Calculations on trigonal RbLiHgF<sub>6</sub> (P312) (fixed KLiHgF<sub>6</sub> cell) with r2SCAN yield a mean distance to the nearest neighbour of 2.074 Å and a mean distance from the Rb site to its 6 nearest neighbours of 2.699 Å.

With rVV10, we obtain for orthorhombic antimony(III) selenide (Pnma) ((100) plane strained biaxially by -1%) (remark: without LO-TO splitting) a top optical phonon of 206 cm-1. In experiments on Sb2Se3 (Pnma), the highest zone-centre phonon is 213 cm⁻¹ (at 300 K, by Raman spectroscopy, on a single crystal).

With optB88-vdW, we obtain for rhombohedral MgHgO<sub>2</sub> (R-3m) (under 4 GPa) a computed band gap of 1.67 eV.

Calculations on L12 Fe<sub>3</sub>Ga ((001) plane strained biaxially by -1%) with HSE03 yield a net moment of 2.11 μB/atom.

With r2SCAN, we obtain for rhombohedral InAl<sub>3</sub>AsSb<sub>3</sub> (R3m) a lowest optical phonon at the zone centre (negative if imaginary) of 39.86 cm⁻¹.

Calculations on rhombohedral Na<sub>2</sub>Li<sub>2</sub>SrP<sub>2</sub> (R-3m) with PBEsol yield a lowest optical phonon at the zone centre (negative if imaginary) of 105.3 cm⁻¹.

Calculations on orthorhombic BaAuInGa<sub>2</sub> (Imm2) with r²SCAN-L yield a density of states within about 0.2 eV of the Fermi level of 0.394 states/eV per atom.

Calculations on rhombohedral MgGeN<sub>2</sub> (magnesium germanium nitride) (R-3m) with PBEsol+D3 yield an elastic constant C13 of 47.11 GPa, an elastic constant C33 of 431.1 GPa, an elastic constant C44 of 139.1 GPa, a Poisson's ratio (Hill average) of 0.174, a longitudinal speed of sound in a polycrystal of 8.601 km/s and a transverse speed of sound in a polycrystal of 5.402 km/s.

Calculations on monoclinic Au<sub>3</sub>Ag<sub>2</sub> (C2/m) (under 8 GPa) with MACE-MPA-0 (machine-learned potential) (remark: without LO-TO splitting) yield a top optical phonon of 162 cm-1.

With LDA, we obtain for trigonal In<sub>2</sub>PSb (P3m1) a volume of 29.1 Å³/atom.

Calculations on trigonal Ti<sub>2</sub>N<sub>2</sub>S (P-3m1) (fixed Hf<sub>2</sub>N<sub>2</sub>S cell) with TPSS yield a computed band gap of 0.00 eV.

With r2SCAN, we obtain for orthorhombic VNbP<sub>2</sub> (Pmc2<sub>1</sub>) a density of states within about 0.2 eV of the Fermi level of 0.486 states/eV per atom.

With r2SCAN, we obtain for orthorhombic Cu<sub>2</sub>HgZrSe<sub>2</sub>Te<sub>2</sub> (Fmm2) ((100) plane strained biaxially by +1%) a volume of 27.5 Å³/atom.

With PBEsol, we obtain for zinc-blende GaSb (F-43m) (+1.2% shear strain between [001] and [110]) a lowest optical phonon at the zone centre (negative if imaginary) of 218.2 cm⁻¹.

With HSEsol, we obtain for Zr2AlSi2 (Immm) a volume of 16.8 Å³/atom.

Calculations on tetragonal PdPtS<sub>2</sub> (I4<sub>1</sub>22) with r2SCAN yield a bulk modulus of 127 GPa.

Calculations on V5Pt (Cmmm) with rev-vdW-DF2 (remark: doubtful: it includes the strain energy of another functional's geometry) yield an energy of formation of -0.26 eV/atom.

Calculations on hexagonal Hf<sub>5</sub>In (P-62m) with PBEsol yield a lowest optical phonon at the zone centre (negative if imaginary) of 76.19 cm⁻¹, a resistivity from phonons at 300 K (in the basal plane) of 98.02 μΩ cm, a resistivity from phonons at 300 K (along c) of 68.94 μΩ cm, an electron-phonon coupling constant λ of 0.598 and an electrons' mean free path at 300 K of 2.750 nm.

With HSE06, we obtain for cubic LiMoOsIn (F-43m) a bulk modulus of 193 GPa.

Calculations on tetragonal PdAu<sub>3</sub>Zn<sub>4</sub> (P4/mmm) with r²SCAN+D3(BJ)-ATM+SOC yield a density of states within about 0.2 eV of the Fermi level of 0.262 states/eV per atom.

Calculations on rhombohedral CdHfO<sub>3</sub> (cadmium hafnate) (R-3) with SevenNet-0 (machine-learned potential) yield a lowest optical phonon at the zone centre (negative if imaginary) of 93.20 cm⁻¹.

With r²SCAN+D3(BJ), we obtain for Ag2ZnPbSe4 (I-42m) (at 3 GPa) a density of states within about 0.2 eV of the Fermi level of 0.194 states/eV per atom.

With HSE06, we obtain for Ca3SSe2 (Immm) a computed band gap of 3.10 eV.

With HSE06, we obtain for orthorhombic WZrSi<sub>2</sub> (Imm2) a volume of 16.4 Å³/atom.